Computed values

According to HSE, Hf₂WCo₃AlGe₂ (#6) (on the lattice of Ti2WCo3AlGe2) has a calculated band gap E_g of 0.00 eV.
At the rVV10 level, C6H10ClNPbS2 (P-1) (remark: doubtful: it relaxed to a cell whose proportions differ from the given one's by over 8%) shows a bulk elastic modulus of 13 GPa.
According to rigid-ion Morse (force field), tetragonal perovskite BaTiO₃ (remark: doubtful) has a volume per atom of 12.8 Å^3/atom. In the lab, BaTiO3 (P4mm) shows a volume of 12.86 Å³/atom (diffraction).
According to PET-OMat-S (machine-learned potential), Mg₃YTe₄ (#65) has a ΔH_f of -0.93 eV atom⁻¹.
At the WC level, CsCrTe₂ (#160) shows a conduction-band effective mass of 0.33 mₑ.
According to HSE, Bi2O2Se (I4/mmm) (-2.4% uniaxial strain along [100], other dimensions held) has an average nearest-neighbor distance ⟨d_NN⟩ of 2.479 Å, a shortest Se nearest-neighbour distance of 3.248 Å and a distance from selenium to the furthest atom in its first coordination sphere of 3.876 Å.
At the DFT-LDA level, RuAu₂O₂F₄ (#12) shows a calculated band gap E_g of 0.00 eV.
According to PET-MAD-S 1.6 (machine-learned potential), V₄MoGe₃ (#140) has a c44 of 74.36 GPa, a Voigt-Reuss-Hill Poisson ratio ν_VRH of 0.271, a speed of sound (longitudinal, polycrystalline) of 6.259 km s⁻¹, a polycrystalline shear wave velocity of 3.509 km s⁻¹ and a Debye temperature from elastic wave velocities of 481.8 K.
At the DD-r2SCANH level, BaAl₂PbO₆ (#148) shows a calculated band gap E_g of 5.53 eV.
At the WC level, PbHgSeTe (P3m1) (remark: doubtful: the gap is so narrow that the bands may be crossed or inverted) shows a calculated band gap E_g of 0.07 eV.
At the HSE level, SrAuO2 (R-3m) shows a density of states within about 0.2 eV of the Fermi energy of 1.382 states/eV per atom, a ⟨v_F⟩ of 1.484 10⁵ m/s, a c11 of 39.84 GPa, a c12 of 71.20 GPa, a c13 of 52.55 GPa and a c33 of 137.6 GPa.
According to r²SCAN, AgCu₄CoSn₂ (#25) (+2% biaxial strain in the (010) plane) has a density of states within about 0.2 eV of the Fermi energy of 0.535 states/eV per atom, a DOS spin polarization near E_F of -51.27 %, a largest on-site spin moment of 1.539 μB, an E_strained − E_unstrained of 20.44 meV/atom and an average of the two in-plane principal stresses (tension taken as positive) of 4.341 GPa.
According to optB88-vdW, La2GeBr2 (R-3m) (on the lattice of La2SnBr2) has a hole effective mass (harmonic mean over directions) of 0.693 mₑ.
According to r²SCAN, IrNiSi (#129) (at 1.5 GPa) has a relative change in volume ΔV/V_0 of -0.619 %.
At the TM level, Co₂Ag₃Cu₂ (#12) shows a net magnetization of 0.51 Bohr magnetons per atom.
According to r²SCAN, V₂Fe₃Sn₃ (#47) has a net magnetization of 0.98 Bohr magnetons per atom.
At the MACE-MPA-0 (machine-learned potential) level, Na₂TaBiO₆ (#146) shows a bulk elastic modulus of 114 GPa.
At the r²SCAN level, CsTlRuF₆ (#216) shows a lattice parameter a of 8.788 Å, a density of 5.405 g/cm^3 and an average nearest-neighbor distance ⟨d_NN⟩ of 2.196 Å.
According to optPBE-vdW, FeB-type MnB (Pnma) (+1.5% uniaxial strain along [010]) has a net magnetization of 0.87 Bohr magnetons per atom. When unstrained MnB (Pnma) is measured, the saturation moment per atom is 0.9182 μB (powder, magnetometry).
At the r2SCAN-L level, Pb₅Zn₂Se₃Te₄ (#44) shows a calculated minimum direct band gap of 0.498 eV.
According to rev-vdW-DF2, C₆Br₃Cl₃ (#15) has a conduction-band effective mass of 0.63 mₑ.
According to AM05, La₅As₄Sb (#139) has a calculated band gap E_g of 0.00 eV.
According to MACE-MPA-0+D3(BJ) (machine-learned potential), Kr (#225) has a volume per atom of 49.0 Å^3/atom.
At the SCAN level, NaCu₂VTe₄ (#111) shows a hole effective mass (harmonic mean over directions) of 0.460 mₑ.